Computed values

Task: estimate the PBEsol result for a (0 1 0)-oriented Ga3ZnY4 surface (Imm2) (10.7-Å-thick slab).
Answer: γ_surf 1.38 J m-2

Q: What does r2SCAN give for a neutral tellurium vacancy (site 3 of 4) in Hg3Cd4Se3Te4 (Cm) (cell size N_atoms = 42)?
A: The mean outward NN displacement Δr around the defect is -0.163 angstrom and the maximum host-atom displacement is 1.988 angstrom.

Q: What does PBEsol give for phosphorus replacing nitrogen (next to 5 Al and 1 Ga) in Al2GaN3 (P4/nmm) (site fraction 1/24)?
A: The substitution energy is 5.27 eV.

Q: What does MACE-MPA-0 (machine-learned potential) give for GaSiO3 (P-31m)?
A: The elastic modulus C44 is 46.10 GPa, the maximum phonon frequency at Γ (simulation cell) is 802.1 cm⁻¹, the isotropic Poisson ratio (VRH) is 0.273, the polycrystalline longitudinal elastic wave velocity v_l is 7.128 km/s, the transverse elastic wave velocity in the polycrystal is 3.981 km/s and the Debye temperature from elastic wave velocities is 576.2 K.

Q: What does HSE06 give for K substituting for Ti in tetragonal SrTiO3 (I4/mcm) (1 in 8)?
A: The calculated widest DOS gap near the Fermi level E_F is 1.866 eV, the calculated gap between the highest occupied and lowest unoccupied levels is 0.102 eV, the total magnetization of the cell is 3 μ_B and the maximum spin magnetic moment on a single atom is 0.425 μ_B.
When undoped SrTiO3 (perovskite, I4/mcm) is measured, the band gap is 3.26 eV (single crystal, 3 K, optical absorption).

Task: estimate the PBEsol result for the (010) surface of In2PSb (P21/m) (11.0 Å film).
Answer: work function φ 4.22 eV

Q: What does r2SCAN give for Ir substituting for Zn in chalcopyrite ZnGeP2 (I-42d) (1 in 8) (remark: doubtful)?
A: The total magnetization of the cell is 0.181 μ_B and the maximum spin magnetic moment on a single atom is 0.054 μ_B.

Q: What does PBE0 give for a neutral potassium vacancy in AuKRbSb (Ama2) (cell size N_atoms = 32)?
A: The calculated widest DOS gap near the Fermi level E_F is 1.353 eV, the total magnetization of the cell is 1 μ_B and the maximum spin magnetic moment on a single atom is 0.196 μ_B.

Task: estimate the PBEsol result for Ag2Rh4Sc2B (I4/mmm).
Answer: electronic DOS in a window of about ±0.4 eV centered on the Fermi energy 0.412 states/eV per atom, G_VRH 69.29 GPa, Hill Young's modulus E_H 184.1 GPa, elastic modulus C11 304.4 GPa, elastic modulus C12 86.39 GPa and elastic modulus C13 141.5 GPa

Q: What does HSE06 give for a neutral calcium vacancy in TaCrCa2O6 (C2/m) (cell size N_atoms = 40) (remark: not the ground state; doubtful: the result may owe much to the strain of another method's geometry)?
A: The calculated widest DOS gap near the Fermi level E_F is 1.562 eV and the calculated gap between the highest occupied and lowest unoccupied levels is 0.627 eV.

Task: estimate the r2SCAN result for a (1 0 1)-oriented RhLaPF surface (P4/nmm) (10.7-Å-thick slab).
Answer: γ_surf 1.07 J m-2

Q: What does PBEsol give for a neutral gold vacancy in CuAuPt4 (P4/mmm) (cell size N_atoms = 24)?
A: The electronic DOS in a window of about ±0.4 eV centered on the Fermi energy is 1.153 states/eV per atom.